r2SCAN gives chalcopyrite CuGaTe2 (space group I-42d) (+0.75% uniaxial strain along [001]) a volume per atom of 27 Å3/atom. r2SCAN+rVV10 gives ZrMoSe3Te (space group P3m1) (at 2 GPa) a volume per atom of 23 Å3/atom. PET-OMat-S (machine-learned potential) predicts that Al2B3N5 (space group I-4m2) (at 10 GPa) has a volume per atom of 7 Å3/atom. PET-OMat-S (machine-learned potential) predicts that CaTiPt2Ge (space group I-4m2) has a volume per atom of 19 Å3/atom. PET-OMat-S (machine-learned potential) predicts that SrBaCu2As2 (space group P-3m1) has a volume per atom of 24 Å3/atom. PET-OMat-S (machine-learned potential) gives Yb2Ag3RuSi4 (space group C222) a volume per atom of 18 Å3/atom. TM gives Au4Al3 (space group I4/mmm) a volume per atom of 16 Å3/atom. HSE06 predicts that NiPdZn2As2 (space group P-4m2) (-0.75% uniaxial strain along [100]) has a volume per atom of 16 Å3/atom. EAM (force field) predicts that WCuNi2 (space group I-4m2) (remark: doubtful: it relaxed to a cell whose proportions differ from the given one's by over 8%) has a volume per atom of 12 Å3/atom. r2SCAN predicts that In4NAs3 (space group Pmm2) has a volume per atom of 25 Å3/atom. PBEsol predicts that Ag2SnGeBr6 (space group R3) (-3% uniaxial strain along [0001]) has a volume per atom of 29 Å3/atom. PBEsol gives SrMnGe (space group P4/nmm) (-1% uniaxial strain along [001]) a volume per atom of 24 Å3/atom. In experiments on unstrained SrMnGe (P4/nmm), the volume is 24.26 Å³/atom (diffraction). HSE06 gives Rb2NaRhF6 (space group Fm-3m) a volume per atom of 16 Å3/atom. Measurements on it find a volume of 15.31 Å³/atom (diffraction). PBEsol gives Mg2SeS (space group P-4m2) (1 + 1 superlattice) a volume per atom of 24 Å3/atom. EAM (force field) predicts that ZrPd2Ag (space group I4/mmm) has a volume per atom of 18 Å3/atom. r2SCAN gives Cd3Hg2S4Te (space group R3m) a volume per atom of 27 Å3/atom. SevenNet-0 (machine-learned potential) gives Sc2SnC (space group R-3m) a volume per atom of 18 Å3/atom. OFR2 predicts that NiGeN2 (space group P63/mmc) has a volume per atom of 10 Å3/atom. PET-MAD-S 1.6 (machine-learned potential) gives SrPbSe2 (space group R-3m) a volume per atom of 30 Å3/atom. PBEsol gives Al2PTaO8 (space group Cmmm) a volume per atom of 9 Å3/atom. rVV10 gives GaSc3Se3Te3 (space group Pm) a volume per atom of 28 Å3/atom. rMS-RPBEl gives LiSr2AsO (space group P4/mmm) a volume per atom of 22 Å3/atom. PBEsol+D3(BJ) predicts that CsKRb2Te2 (space group P-3m1) has a volume per atom of 38 Å3/atom. rVV10 predicts that MoOBr2I2 (space group C2/m) (+0.75% biaxial strain in the (001) plane) has a volume per atom of 28 Å3/atom.